Computed values

Within PBEsol, monoclinic CuSe2Y [P2/m, #10] (remark: doubtful) is found to have a static k value of 17.7.
Nb substituting for Zr (next to 6 S) in Zr2Sn3S7Se3 [P1] (1 in 4) was studied in rVV10 (remark: doubtful: the moment doesn't fit the electron count, so bands are partly filled on this k-mesh), where its net spin magnetic moment per cell equals 0.674 μB and its maximum local spin moment equals 0.192 μB.
The point defect Au_Ni in tetragonal nickel disilicide (NiSi2) [I4/mmm, #139] (-0.75% equibiaxial strain parallel to (001), Au doping level 25%) was studied in LDA, where its DOS near EF (about ±0.4 eV) equals 0.354 states/eV per atom.
Within MACE-MPA-0 (machine-learned potential), trigonal Al5Ni(11-20) [P-3m1, #164] (film 7.0 angstroms in thickness) is found to have a specific surface energy of 1.09 J m⁻².
monoclinic Ba2SnZn(010) [P21/m, #11] (film 7.2 angstroms in thickness) was studied in PBEsol, where its VBM depth below vacuum equals 1.92 eV.
Within r²SCAN, tetragonal Al2Co3Nb [P4/mmm, #123] is found to have a unit cell dimension a of 2.780 Å and a unit-cell parameter c of 9.411 Å.
Within WC, a vanadium dopant on a tungsten site in tetragonal Al2O6W [P42/mnm, #136] (site fraction 1/4) (remark: doubtful) is found to have a net spin magnetic moment per cell of 0.108 μB and a maximum local spin moment of 0.015 μB.
orthorhombic Ba5Se4Te [Immm, #71] was studied in PBEsol (remark: without LO-TO splitting), where its maximum zone-center phonon frequency (no LO-TO splitting) equals 147 cm⁻¹.
tetragonal Ba3Cu2O6 [I4/mmm, #139] was studied in MACE-MPA-0 (machine-learned potential), where its V/N equals 15.8 Å^3/atom.
orthorhombic AuTa5(100) [Cmmm, #65] (film 6.9 angstroms in thickness) was studied in MS-B86bl, where its DOS near EF (about ±0.2 eV) equals 1.030 states/eV per atom.
Within N12-SX, rhombohedral CdP2Rb4 [R-3m, #166] is found to have a calculated E_gap of 1.36 eV.
The neutral point defect Pt_In in cubic InPtV6 [Pm-3, #200] (pure-element reservoirs, 32-atom supercell) was studied in vdW-DF (remark: doubtful: it includes the strain energy of another functional's geometry), where its E_f equals -2.95 eV.
Within HSE06, the (010) facet of orthorhombic zinc metastannate (ZnSnO3) [Pnc2, #30] (film 15.6 angstroms in thickness) is found to have a VBM depth below vacuum of 6.85 eV.
Within r²SCAN, the neutral point defect Vac_Si (site 2 of 7) in rhombohedral C2GeSi7 [R3m, #160] (30-atom host supercell) is found to have a mean outward displacement of first-shell atoms from the defect site of -0.393 Å and a largest displacement magnitude among host-lattice atoms of 0.479 Å.
The neutral point defect Sn_Rh (10-fold site) in tetragonal Rh5Sn7 [I4mm, #107] (tin-rich, 36 atoms/cell) was studied in PBEsol, where its E_f equals 0.70 eV.
Within PBEsol, a neutral N vacancy in CaSnN2 [I-42d] (32-atom cell) is found to have a calculated largest energy gap near the Fermi level of 1.231 eV and a calculated energy separation between the highest filled and lowest empty states of 0.000 eV. Experimentally, undoped CaSnN2 (R-3m) has a band gap of 2.3 eV (UV-vis diffuse reflectance).